DFT results

tetragonal ZnMg₆O₇ (I4/mmm); SevenNet-0 (machine-learned potential); atomic volume 9.7 Å^3/atom
monoclinic AgLaSrS₃ (C2/m); MS-B86bl; atomic volume 25.7 Å^3/atom
rhombohedral ordered Cd₀.₆Hg₀.₄S (R3m), under uniaxial strain of -3% in the [0001] direction; PBEsol; atomic volume 24.7 Å^3/atom
tetragonal InFe₂Ti₃ (P4/mmm); HSE06; atomic volume 14.8 Å^3/atom
orthorhombic PdYAs (Pnma); PET-OMat-S (machine-learned potential); atomic volume 19.5 Å^3/atom
monoclinic GaAg₂BSe₂S₂ (C2); PET-OMAD-S (machine-learned potential); atomic volume 19.7 Å^3/atom
trigonal HgCd₅Te₆ (P31m); Stillinger-Weber (force field); atomic volume 33.9 Å^3/atom
trigonal InVSbF₆ (P3); r2SCAN+rVV10; atomic volume 16.1 Å^3/atom
orthorhombic RuTa (Cmmm); TM; atomic volume 15.7 Å^3/atom [experiment: RuTa (P4/mmm): volume 15.79 Å³/atom (diffraction)]
monoclinic Cd₂PbSeTe₂ (Cm); PET-OMAD-S (machine-learned potential); atomic volume 35.3 Å^3/atom
B2AsN (P-4m2), at 2 GPa; GFN1-xTB (tight binding); atomic volume 9.5 Å^3/atom
tetragonal GaZn₂LiSe₄ (I4̄2m); MACE-MPA-0 (machine-learned potential); atomic volume 23.8 Å^3/atom
CaAl2S4 (R-3m); PBEsol+D3(BJ); atomic volume 21.2 Å^3/atom
monoclinic SnTiS₂Se₂ (Pm), at 4 GPa; rVV10; atomic volume 21.6 Å^3/atom
rhombohedral AlN (R3m); PET-OMAD-S (machine-learned potential); atomic volume 10.5 Å^3/atom [experiment: AlN (P63mc): volume 10.43 Å³/atom (diffraction)]
cubic ordered MgTe₀.₂₅S₀.₇₅ (P4̄3m); PET-MAD-S 1.6 (machine-learned potential); atomic volume 25.1 Å^3/atom
hexagonal Ti₅HfN₆ (P6̄m2); r2SCAN-L; atomic volume 9.9 Å^3/atom
HgCdSe2 (R3m); PBEsol; atomic volume 28.5 Å^3/atom
rhombohedral In₂C₃N₆ (R3̄c); PBEsol; atomic volume 14.1 Å^3/atom
anti-rutile Ti₂N; r2SCAN-L; atomic volume 12.3 Å^3/atom [experiment: volume 12.37 Å³/atom (diffraction)]
Hg7Se5Te2 (R-3m); PET-MAD-S 1.6 (machine-learned potential); atomic volume 25.1 Å^3/atom
monoclinic KRb₃N₄F₂ (Cm); r2SCAN; atomic volume 20.7 Å^3/atom
orthorhombic RuTi₃CN (Imm2); MACE-MPA-0 (machine-learned potential); atomic volume 12.2 Å^3/atom
rhombohedral AlB₃N₃As (R3m); AM05; atomic volume 8.8 Å^3/atom
cubic SnAlNb₆ (Pm3̄); LDA; atomic volume 17.3 Å^3/atom
MgCd2Hg2S5 (Imm2); PBEsol; atomic volume 24.5 Å^3/atom
orthorhombic CrRbKH₅ (Pmmm); r2SCAN+rVV10 (remark: not the ground state); atomic volume 16.7 Å^3/atom
monoclinic CdTlFBr₂ (P2₁/m), +1% biaxial strain parallel to (001); rVV10; atomic volume 27.4 Å^3/atom
hexagonal Cu₄Zr₃Ge₂ (P6̄2m); optB88-vdW; atomic volume 16.2 Å^3/atom
CsCl-type AlRu, under uniaxial strain of -3.6% in the [001] direction; r2SCAN+SOC; atomic volume 13.1 Å^3/atom [experiment: unstrained AlRu (Pm-3m): volume 13.39 Å³/atom (diffraction)]
tetragonal AlCuPt₂ (I4/mmm); GAM; atomic volume 14.2 Å^3/atom
TiPdIn (P63/mmc); PBEsol; atomic volume 16.8 Å^3/atom